DFT results

Crystal; Symmetry; Case; Method; Remark; Volume [Å³ per atom]; experiment
ZnZrTa; Cmme; -; PET-OMAD-S (machine-learned potential); -; 17.7; -
Y3Zn; P4/mmm; -; optB86b-vdW; -; 26.8; -
BiAlO3; R-3; -; DFT (LDA); doubtful: it relaxed to a cell whose proportions differ from the given one's by over 8%; 13.4; -
BeZn4SeTe4; No. 44; -; MACE-MPA-0 (machine-learned potential); -; 27.1; -
tungsten oxide WO3; No. 113; biaxially strained by -0.75% in the (001) plane; DFT-HSE06; -; 13.8; unstrained WO3 (P21/c): volume = 13.22 Å³/atom (diffraction)
Hg2BrI; P42cm; -; rVV10; -; 33.8; -
half-Heusler HfPtGe; -; +3.6% [001] uniaxial strain; DFT-r2SCAN; -; 19.5; -
Si4GeSn3; Pmm2; at 1 GPa; SCAN+rVV10; -; 24.7; -
Sn3NO4F3; R3; -; DFT-HSE06; doubtful: two programs disagree under PBEsol; 18.9; -
CsIO3; No. 160; -; SCAN+rVV10; -; 19.5; volume = 20.37 Å³/atom (296 K, diffraction)
Cs2BiOF5; No. 107; -; DFT (LDA); -; 20.5; -
V-Ni compound V3Ni2; No. 139; +2% [001] uniaxial strain; vdW-DF3-opt1; -; 11.9; -
Si3Ge2Sn; No. 156; -1.6% [0001] uniaxial strain; DFT-PBEsol; -; 22.8; -
indium selenide InSe; No. 2; -; rVV10; -; 27.9; -
Zn2Mg2SeTe3; R3m; -; DFT-r2SCAN; -; 29.3; -
aluminum tin oxide Al4SnO8; No. 12; -; SevenNet-l3i5 (machine-learned potential); -; 10.9; -